DFT results

Task: estimate the r2SCAN+rVV10 result for Pb₂CoO₂Cl₂ [I4/mmm].
Answer: heat of formation -1.30 eV/atom

Task: estimate the PBEsol+D3(BJ) result for Sr2CaMgCl8 [Cmmm] (remark: doubtful: it includes the strain energy of another functional's geometry).
Answer: heat of formation -2.51 eV/atom

As measured, Ni3Ge (Pm-3m) has a formation enthalpy of -117 kJ/mol.
Q: What does RPA@PBEsol give for L12 Ni3Ge [Pm-3m] (remark: doubtful: it includes the strain energy of another functional's geometry)?
A: The heat of formation is -0.27 eV/atom.

When MnCo2Si (Fm-3m) is measured, the formation enthalpy is -169 kJ/mol, or -0.439 eV per atom (at 298 K, by direct synthesis calorimetry).
Task: estimate the r2SCAN result for Heusler MnCo₂Si.
Answer: heat of formation -0.51 eV/atom

Task: estimate the r2SCAN+D3(BJ) result for TaW₂ReS₈ [Cm].
Answer: heat of formation -0.92 eV/atom

Task: estimate the vdW-DF-C09 result for PbBi₂S₄ [R3̄m].
Answer: heat of formation -0.62 eV/atom

Q: What does r2SCAN give for Be₂Mg₃Se₂Te₃ [R3m]?
A: The heat of formation is -0.86 eV/atom.

Task: estimate the LDA result for FeCoPtPd [Pmmm] (remark: doubtful: it includes the strain energy of another functional's geometry).
Answer: heat of formation -0.04 eV/atom

Q: What does r2SCAN+D3(BJ) give for Cs₂AuAs [Cmcm]?
A: The heat of formation is -0.61 eV/atom.

Q: What does HSE06+D3(BJ) give for W₃TiS₈ [P6̄m2] (remark: doubtful: it includes the strain energy of another functional's geometry)?
A: The heat of formation is -1.07 eV/atom.

Task: estimate the HSE06 result for Tl₂ZnSnSe₄ [I4̄2m].
Answer: heat of formation -0.55 eV/atom

Task: estimate the SevenNet-0+D3(BJ) (machine-learned potential) result for MgZn₃O₄ [Cm].
Answer: heat of formation -1.80 eV/atom